First-principles data

In experiments on LaScO3 (Pnma), the band gap is 6.0 eV (onset of optical conductivity). At the GW (G0W0@PBE) level, lanthanum scandate (LaScO3) in P3m1 shows a computed bandgap energy of 5.28 eV.
According to GLLB-SC, dolomite-type MgCdC2O6 in R-3 (+1.8% shear strain between [1-100] and [0001]) has a computed bandgap energy of 6.14 eV.
At the DFT-LDA level, Co9NbTa2 in P-3m1 (at a pressure of 7.5 GPa) shows a computed bandgap energy of 0.00 eV.
At the PBE0 level, Cu2ScGaO4 in P-3m1 shows a computed bandgap energy of 2.61 eV.
In experiments on TaBa2ScO6 (Fm-3m), the band gap is 4.66 eV (powder, diffuse reflectance). At the r²SCAN+rVV10 level, cubic double perovskite TaBa2ScO6 (ordered, space group P4/mmm, 100% unlike pairs) shows a computed bandgap energy of 3.60 eV.
As measured, unstrained TiNi (martensite, P21/m) has a band gap of 0 eV (metallic, no gap). According to GGA-PBE, B19′ TiNi (-1.5% biaxial strain parallel to (010)) has a computed bandgap energy of 0.00 eV.
When Si0.5Ge0.5 (alloy, amorphous) is measured, the optical gap is 1.43 eV (film, hydrogenated a-Si,Ge:H, about 50 at.% Ge, magnetron sputtered, Tauc plot). At the GW (G0W0@PBE) level, wurtzite SiGe shows a computed bandgap energy of 0.88 eV.
According to GGA-PBEsol, rutile tungsten dioxide (+3% biaxial strain in (001), no Poisson relaxation) has a computed bandgap energy of 0.00 eV.
In experiments on unstrained AlH3 (R-3c), the optical gap is 3.72 eV (powder, UV-vis diffuse reflectance absorption edge). According to HSEsol, AlH3 in R-3c (-0.8% biaxial strain in the (0001) plane) has a computed bandgap energy of 3.15 eV.
Experimentally, PbS0.5Se0.5 (alloy, Fm-3m) has a band gap of 0.33 eV (300 K). At the PBEsol0 level, Pb2SSe in Pmm2 shows a computed bandgap energy of 1.48 eV.
In experiments on ZnS (P63mc), the band gap is 3.91 eV (2H, 2 K, gap at Gamma). According to GGA-PBE, wurtzite zinc sulphide (input structure: wurtzite (B4)) has a computed bandgap energy of 2.29 eV.
According to HSE, ScGe2SbTe5 in P3m1 (at a pressure of 2 GPa) (remark: doubtful: the step to a band edge, which was taken from another method's bands, may not hold here) has a computed bandgap energy of 0.48 eV.
At the HSE03 level, AlCuC2O6 in R-3 shows a computed bandgap energy of 3.15 eV.
According to r²SCAN+D3(BJ), GaAuSSe in Cm (+0.5% biaxial strain parallel to (001)) has a computed bandgap energy of 0.00 eV.
According to HSE, Cd2MgSe3 in P3m1 (ordered, space group P3m1, 17% unlike pairs) has a computed bandgap energy of 1.83 eV.
According to GW (G0W0@PBE), TiPBr in P3m1 (-0.5% biaxial strain parallel to (0001)) has a computed bandgap energy of 1.60 eV.